At the HSE06@PBE level, GaAlBAs3 (space group P3m1) shows a calculated largest energy gap near the Fermi level of 0.985 eV and a calculated energy of the lowest unoccupied state relative to the highest occupied state of 0.985 eV.

At the HSE06@PBE level, a neutral Si-on-Ge antisite (next to 1 Ge and 3 Si) in GeSi2 (space group P-1) (24-atom cell) shows a calculated largest energy gap near the Fermi level of 1.106 eV and a calculated energy of the lowest unoccupied state relative to the highest occupied state of 1.106 eV.

According to r²SCAN+SOC, a sheet of GaSe (under -1% of biaxial strain in its plane) has a calculated largest energy gap near the Fermi level of 2.787 eV and a calculated energy of the lowest unoccupied state relative to the highest occupied state of 2.787 eV.

At the HSE06@PBE level, a neutral P-on-As antisite in Al4P3As (space group I-42m) (under -0.5% of biaxial strain in the (001) plane, 40-atom cell) shows a calculated largest energy gap near the Fermi level of 2.165 eV and a calculated energy of the lowest unoccupied state relative to the highest occupied state of 2.165 eV.

In the lab, undoped ZnSe0.5Te0.5 (alloy, F-43m) shows a band gap of 2.3 eV. At the GGA-PBE level, an I$_{Te}$ center in tetragonal Zn$_2$SeTe (space group P$\bar{4}$m2) (substituted fraction x = 1/8) shows a calculated largest energy gap near the Fermi level of 0.818 eV and a calculated energy of the lowest unoccupied state relative to the highest occupied state of 0.000 eV.

According to PBE0@PBE, a S$_{As}$ center (site 1 of 3) in monoclinic B$_3$As$_2$Sb (space group Cm) (substituted fraction x = 1/12) has a calculated largest energy gap near the Fermi level of 1.391 eV, a calculated energy of the lowest unoccupied state relative to the highest occupied state of 1.391 eV, a total spin magnetic moment of the cell of 0.999 Bohr magnetons and a maximum site-projected spin moment of 0.123 Bohr magnetons.

At the GGA-PBEsol level, a V$_{Ga}$ (q = 0) center (site 1 of 2) in trigonal AlGaInN$_3$ (space group P3m1) (supercell of 36 atoms) (remark: doubtful: the moment doesn't fit the electron count, so bands are partly filled on this k-mesh) shows a calculated largest energy gap near the Fermi level of 0.516 eV and a calculated energy of the lowest unoccupied state relative to the highest occupied state of 0.000 eV.

According to PBE0, nevskite (BiSe) (space group P$\bar{3}$m1) has a calculated largest energy gap near the Fermi level of 0.698 eV and a calculated energy of the lowest unoccupied state relative to the highest occupied state of 0.698 eV.

At the HSE06 level, orthorhombic LiC (space group Immm) shows a calculated largest energy gap near the Fermi level of 4.737 eV and a calculated energy of the lowest unoccupied state relative to the highest occupied state of 4.737 eV.

In experiments on undoped TiBaO3 (perovskite, P4mm), the band gap is 3.3 eV (approximate). According to GGA-PBE, an O$_{i}$ (q = 0) center in orthorhombic TiBaO$_3$ (supercell of 30 atoms) has a calculated largest energy gap near the Fermi level of 2.309 eV and a calculated energy of the lowest unoccupied state relative to the highest occupied state of 2.309 eV.

In the lab, WMoS2Se2 (alloy, P63/mmc) shows an optical gap of 1.74 eV (nanostructure, UV-Vis absorbance). According to HSE06@PBE, a neutral Mo-on-W antisite (next to 4 S and 2 Se) in WMoS2Se2 (space group Pm) (24-atom cell) (remark: doubtful: the step to a band edge, which was taken from another method's bands, may not hold here) has a calculated largest energy gap near the Fermi level of 1.248 eV and a calculated energy of the lowest unoccupied state relative to the highest occupied state of 1.248 eV.

At the HSE06 level, a sheet of PtSe$_2$ shows a calculated largest energy gap near the Fermi level of 1.960 eV and a calculated energy of the lowest unoccupied state relative to the highest occupied state of 1.960 eV.

Measurements on AlP (F-43m) find a band gap of 2.45 eV (300 K, indirect). According to HSE06, zinc-blende AlP (space group F$\bar{4}$3m) has a calculated largest energy gap near the Fermi level of 2.416 eV and a calculated energy of the lowest unoccupied state relative to the highest occupied state of 2.416 eV.

At the HSE06@PBE level, a V$_{N}$ (q = 0) center (next to 1 Ge and 2 Si) in tetragonal GeSi$_5$N$_8$ (space group I$\bar{4}$) (supercell of 28 atoms) shows a calculated largest energy gap near the Fermi level of 1.711 eV, a calculated energy of the lowest unoccupied state relative to the highest occupied state of 1.020 eV, a total spin magnetic moment of the cell of 1 Bohr magnetons and a maximum site-projected spin moment of 0.168 Bohr magnetons.

At the mBJ level, a C$_{N}$ center (next to 3 Ga and 3 Sc) in trigonal GaScYN$_3$ (space group P3m1) (substituted fraction x = 1/12) (remark: doubtful) shows a calculated largest energy gap near the Fermi level of 0.788 eV.

When Mg0.5Zn0.5O (alloy) is measured, the band gap is 4.5 eV (film, metastable solid solution). At the PBE+D2 level, In substituting for Mg in MgZnO2 (space group P-4m2) (under +2% of biaxial strain in the (001) plane, 25% In) shows a calculated largest energy gap near the Fermi level of 1.135 eV and a calculated energy of the lowest unoccupied state relative to the highest occupied state of 0.000 eV.